Simulation summary

r²SCAN+D3(BJ) gives C4Te6 (P21/c) a hole eff. mass (directional harmonic avg.) of 0.692 m₀.

rVV10 predicts that C26H12Cl4GaTe14 (#11) has an E_form of 0.21 eV per atom.

r²SCAN+rVV10 gives hexagonal boron nitride (ε_[1-100] = +1%, uniaxial) an avg. transverse strain ε_T of -0.070 %.

PET-OMat-S (machine-learned potential) predicts that CuPdAu2In (#156) has an E_form of -0.17 eV per atom.

r²SCAN+rVV10 predicts that CdGeMg2O4 (#25) has an E_form of -1.74 eV per atom.

AM05 predicts that Pt3AgCu2Al2 (#47) has a N(E) within ~0.2 eV of E_F of 0.241 states/eV per atom.

HSE06 hybrid DFT predicts that Cu3SbTe4 (#25) (Aem2-ordered) (remark: doubtful: it includes the strain energy of another functional's geometry) has an E_form of -0.07 eV per atom.

PET-OMat-S (machine-learned potential) gives TlGeTe3 (P21/m) (at 0.5 GPa) (remark: doubtful: the cells may differ in a second way, such as a distortion that only some of them made, so their differences needn't come from the stated change) a volume per atom of 31.2 Å³ per atom.

HSE06+D3 predicts that C4H12P10S8 (P-1) (at 2 GPa) has a lattice parameter a of 5.743 angstrom, a lattice constant b of 8.261 angstrom, a c lattice constant of 11.28 angstrom, a density ρ of 2.065 g/cm3 and an average nearest-neighbor distance of 1.599 angstrom.

r²SCAN+D3(BJ) gives Zr4N4BrClI2 (#40) a hole eff. mass (directional harmonic avg.) of 0.481 m₀ and a ΔE relative to the Fmm2 configuration of -2.370 meV/atom.

DFT (PBEsol) predicts that VIrRhCo (#47) (P = 2 GPa) has a calculated band gap E_g of 0.00 eV.

r²SCAN+rVV10 predicts that MgMnSn2O6 (#146) has an electron band mass of 0.28 m₀.

r²SCAN+SOC gives VPd3 (#221) (ε_[001] = +4.5%, uniaxial) (remark: doubtful: the cells may be in different spin or electronic states, so their differences needn't come from the stated change) a total magnetic moment per atom of 0.36 μB/atom.

DFT (PBEsol) predicts that CsCrSe2 (R-3m) has a Poisson's ratio (Voigt–Reuss–Hill average) of 0.255, a polycrystalline P-wave velocity of 3.911 km/s, a shear sound speed (polycrystalline) of 2.242 km/s and an elastic-constant Debye temperature T_D of 252.8 K.

PET-OMat-S (machine-learned potential) predicts that TaHf5O12 (#12) has a Voigt–Reuss–Hill shear modulus of 99.19 GPa, an aggregate Young's modulus Y (VRH) of 258.0 GPa, a Poisson's ratio (Voigt–Reuss–Hill average) of 0.300, a polycrystalline P-wave velocity of 6.118 km/s, a shear sound speed (polycrystalline) of 3.268 km/s and an elastic-constant Debye temperature T_D of 467.4 K.

DFT (PBEsol) gives TaAu3 (#59) a volume per atom of 16.9 Å³ per atom.

HSE06 hybrid DFT gives ScMnGe (#62) (remark: not the ground state) a calculated band gap E_g of 0.00 eV.

DFT (PBEsol) gives CrRh2Te4 (#12) (-3% biaxial strain parallel to (100)) a lattice parameter a of 12.95 angstrom, a lattice constant b of 3.895 angstrom, a c lattice constant of 6.762 angstrom, a density ρ of 8.655 g/cm3, an average nearest-neighbor distance of 2.624 angstrom and a shortest Rh–neighbor distance in the first coordination shell of 2.602 angstrom.

MACE-MPA-0 (machine-learned potential) predicts that La4Ge2SSe (#74) (Imma configuration, 62% heteroatomic pairs) has an E_form of -1.49 eV per atom.

DFT (PBEsol) gives L10 AuCu (#123) a volume per atom of 14.2 Å³ per atom. When AuCu (P4/mmm) is measured, the volume is 14.39 Å³/atom (diffraction).

DFT (PBEsol) predicts that Tl2TeCl4I2 (I4/m) has a volume per atom of 31.8 Å³ per atom.

r2SCAN meta-GGA predicts that HfPtNi2Al4 (#160) has a calculated band gap E_g of 0.00 eV.

HSEsol gives AgAuNiSn (#156) (P = 10 GPa) a N(E) within ~0.2 eV of E_F of 0.264 states/eV per atom.

HSE06 hybrid DFT gives MgLa2SiSe6 (#148) a volume per atom of 24.3 Å³ per atom.

AM05 gives AuNi8CuSn2 (P3m1) a N(E) within ~0.4 eV of E_F of 1.129 states/eV per atom.

DFT (PBEsol) gives TaNO (C2/m) (+1.6% biaxial strain in the (100) plane, other dimensions held) (remark: doubtful) a hole eff. mass (directional harmonic avg.) of 1.156 m₀.

MS0 gives Al6NP3As2 (Pm) (remark: doubtful: it includes the strain energy of another functional's geometry) an E_form of -0.71 eV per atom.

DFT (PBEsol) gives NbFeIrNi (#47) (-3% biaxial strain parallel to (001)) a total magnetic moment per atom of 0.34 μB/atom.

EAM (force field) gives Fe3Co4Pd (#6) (-1.5% biaxial strain parallel to (001)) a strain energy of 2.025 meV/atom and a mean biaxial stress (tension positive) of -1.779 GPa.

HSE06 hybrid DFT predicts that Hf2ZrVSe8 (C2/m) has a total magnetic moment per atom of 0.12 μB/atom.

DFT (PBEsol) predicts that CsRbH2Cl4 (I422) (at 1 GPa) has a calculated band gap E_g of 5.56 eV.

DFT (PBEsol) gives Ru2VO6 (#136) a volume per atom of 10.0 Å³ per atom.